compound & space group & system & expt. & method & calculated VBM–CBM gap [eV] \\
\hline
SnOsTaLi & F-43m, no. 216 & - & - & Hartree-Fock & 6.2 \\
Ni2Ag2AsP & P4mm, no. 99 & - & - & AM05 & 0.0 \\
RhAgCs2Cl6 & P-3m1, no. 164 & - & - & DD-RSH-CAM+SOC & 5.1 \\
MgRbP & P4/nmm, no. 129 & using the KMgP cell parameters & - & r2SCAN & 2.1 \\
InGa3N4 & P-43m & - & InGa3N4 (alloy, P63mc): band gap = 2.55 eV (film, 105 nm, 295 K, optical transmission) & HSE06 & 2.2 \\
Ga2InY3La3Ge3 & C2, no. 5 & +3% (001) biaxial strain & - & LDA & 0.0 \\
PtTe2 (platinum ditelluride) & P-3m1, no. 164 & +1% axial strain along [11-20] at fixed cross-section & PtTe2 (layered 1T, P-3m1): band gap = 0.5 eV (monolayer, scanning tunneling spectroscopy) & LDA & 0.0 \\
Y2TeS & P63/mmc & - & - & BEEF-vdW & 0.0 \\